According to GFN1-xTB (tight binding), InGa6AlN8 in Pm (+1% biaxial strain in the (010) plane) has a strain energy E_s of 1.540 meV/atom and an average in-plane stress (tensile positive) of 1.837 GPa. According to PBE0@PBE, Al8P5As3 in Pm has a calculated energy band gap of 3.04 eV. At the PET-OMat-S (machine-learned potential) level, Ta2VN3 in Pmn21 (remark: without LO-TO splitting) shows a top zone-centre optical mode of 680 cm⁻¹. According to PET-OMat-S (machine-learned potential), CdMnS2 in Cm has an atomic volume of 24.0 Å3/atom. According to PBE, wurtzite ZnO in P63mc (-1% uniaxial strain along [0001]) has an atomic volume of 12.4 Å3/atom. In experiments on unstrained ZnO (P63mc), the volume is 11.90 Å³/atom (298 K, diffraction). According to PBE, AgAlTe2 in I-42d (-0.8% biaxial strain in the (001) plane) has a harmonic mean of the directional hole effective masses of 0.249 m₀, a strain energy E_s of 0.596 meV/atom and an average in-plane stress (tensile positive) of -0.377 GPa. At the LAK level, ZrMoCoSi2 in I-4m2 (+1% biaxial strain in the (001) plane) shows a density of states N(E) averaged over approximately E_F ± 0.2 eV of 0.553 states/eV per atom, a near-E_F spin polarization of 4.15 % and a maximum local spin moment of 1.618 Bohr magnetons. According to HSE06, SnSi2GeO8 in C2 (uniaxial [010] strain of +3.6%) has a calculated energy band gap of 5.31 eV. According to PBEsol, BaZrS3 in P63/mmc (remark: without LO-TO splitting) has a top zone-centre optical mode of 372 cm⁻¹. According to PBE, Sr2HgB2O6 in R-3m has a calculated minimum direct energy gap of 1.178 eV. At the LDA level, HgZn7Te8 in Pm (+3% equibiaxial strain in (010), other strain components zero) shows a calculated energy band gap of 0.37 eV. According to LDA, PtSSe in P63mc (pressurized to 1 GPa) has a density of states N(E) averaged over approximately E_F ± 0.2 eV of 0.589 states/eV per atom.